SG4 run on RbVN2 (Fd-3m), with the lattice vectors of CsVN2 finished: calculated E_g (direct) = 0.559 eV
GGA-PBEsol run on PbTiGeO5 (C2/c), at 8 GPa finished: median optical transition energy E_med = 6.006 eV
HSE run on Rb2Cu2STe (Amm2), under uniaxial strain of -1.5% in the [010] direction finished: calculated VBM–CBM gap = 2.50 eV
LDA run on Co2MnGa (P4/mmm), initial space group P4/mmm, form 1 finished: calculated VBM–CBM gap = 0.00 eV; vs experimental value: Co2MnGa (Fm-3m): band gap = 0 eV (a metal, no gap)
r²SCAN run on MgZr4InC2 (P-6m2) finished: unit cell dimension a = 3.347 Å, length of lattice vector c = 15.48 Å, density ρ = 5.838 g/cm3, average nearest-neighbour interatomic distance = 2.538 Å
r²SCAN run on NiAg2Cu5 (Pmmm) finished: average volume per atom = 12.9 A^3/atom
MS-B86bl run on GaB5P6 (P3m1) finished: density of states within about 0.4 eV of the Fermi energy = 0.076 states/eV per atom
rVV10 run on C6H5FN2 (P-1), at 4.5 GPa (remark: doubtful: this method may have relaxed the cell to another structure than the given one) finished: electron effective mass m* = 4.82 m0
HSE run on Cu3AuZn (C2/c) finished: density of states within about 0.2 eV of the Fermi energy = 0.228 states/eV per atom
GGA-PBEsol run on Ti2Ru5 (R-3m) (remark: doubtful: it relaxed to a cell whose proportions differ from the given one's by over 8%) finished: average volume per atom = 14.0 A^3/atom
GGA-PBEsol run on Ti6SnBi2 (P-62m) finished: formation energy per atom = -0.21 eV/atom
PET-MAD-S 1.6 (machine-learned potential) run on Cs2PtF5 (P4/mmm) finished: compression modulus = 23 GPa
PET-MAD-S 1.6 (machine-learned potential) run on In2BSbAs2 (Imm2), +0.5% uniaxial strain along [100] finished: average volume per atom = 24.7 A^3/atom
GGA-PBEsol run on InLaGe2O7 (C2/m) finished: formation energy per atom = -2.20 eV/atom
PET-OMat-S (machine-learned potential) run on CuRhAl4 (Cmmm) finished: average volume per atom = 14.4 A^3/atom
r²SCAN+SOC run on Hf3Pd4Si4 (Immm) finished: calculated VBM–CBM gap = 0.00 eV
LDA run on SiI4 (I-43m) finished: calculated VBM–CBM gap = 2.36 eV
rVV10 run on C2H6Cl5SeTa (Cmc21), at 1 GPa finished: calculated VBM–CBM gap = 2.03 eV
PBEsol+D3 run on Sr4SeTe3 (Cmmm), under uniaxial strain of -1.2% in the [100] direction finished: orientationally averaged effective hole mass (harmonic average) = 0.357 m0
HSE run on Ba2As2O7 (C2/m) finished: calculated VBM–CBM gap = 5.50 eV
MS2 run on Ta3MoC4 (Pm-3m) finished: density of states within about 0.2 eV of the Fermi energy = 0.388 states/eV per atom
HSE run on TaAu3 (Fm-3m) finished: average volume per atom = 17.2 A^3/atom
GGA-PBEsol run on VMo3Au2 (P1) finished: formation energy per atom = 0.10 eV/atom
HSE run on La6GdSe8 (Fm-3m), -3.6% (001) biaxial strain finished: magnetic moment per atom = 0.49 μB/atom